Calculated properties

Within HSE06+D3, C10H10O4S2 in P-1 is found to have a calculated smallest direct gap of 4.086 eV and a hole mass (harmonic mean over directions) of 1.678 m_e.
When Bi2Se3 (quintuple-layer structure, R-3m) is measured, the band gap is 0.3 eV (ARPES). Bi2Se3 in P-421c was studied in sX-LDA, where its calculated band gap equals 1.1 eV.